Calculated properties

DyZrN2 (R-3m), neutral vacancy on the nitrogen sublattice by r2SCAN (remark: 4f moments left out) => ΔM_tot per vacancy 0.00 μB
CaGeF6 (R-3) by r2SCAN => shear modulus μ 18 GPa, tensile modulus 36 GPa
TaNbS4(101) slab (Pm) by r2SCAN+D4 (remark: may be polar) => surface energy per unit area 0.72 J m-2
4H-SrMnO3 (P63/mmc) by r2SCAN+U+rVV10 => bulk elastic modulus 145 GPa [lab value: bulk modulus = 115.6 GPa (4-layer polytype, powder, synchrotron XRD in diamond anvil cell)]
Zn17CrW18N36 (C2/m) by r2SCAN => shear modulus μ 92 GPa, tensile modulus 249 GPa
Sr2CuSn6 (Amm2) by r2SCAN+rVV10 => ΔEf -0.40 eV per atom
Ta2V3Ge (P63/mmc), (11-20) surface, slab: large by BEEF-vdW, on RPBE's structures => BEEF-vdW adsorption energy of CO -2.62 eV
W5N6(21-30) slab (P63/mcm) by r2SCAN => work function Φ 4.71 eV
Zr2Fe3Al (P63/mmc) by r2SCAN => elongation of the crystal's equilibrium form 1.01, flatness of the minimum-surface-energy crystal shape 1, fractional area of the dominant set of symmetry-equivalent faces on the Wulff polyhedron 30 %, average surface energy of the equilibrium crystal shape 2.25 J m-2, ΔEf (5 nm particle) -0.046 eV per atom, equilibrium morphology sphericity 0.98
YCrO4 (I41/a) by r2SCAN => average volume per atom 11.7 Å3/atom [lab value: YCrO4 (I41/amd): volume = 13.17 Å³/atom (diffraction)]
Zn3BeSe4 (P-43m) by r2SCAN => mass density 5.09 g/cc, decomposition energy (negative if stable) 17 meV/atom, cohesive energy 3.15 eV per atom
Eu3HgO(110) slab (Pm-3m) by r2SCAN+rVV10 => surface energy per unit area 0.86 J m-2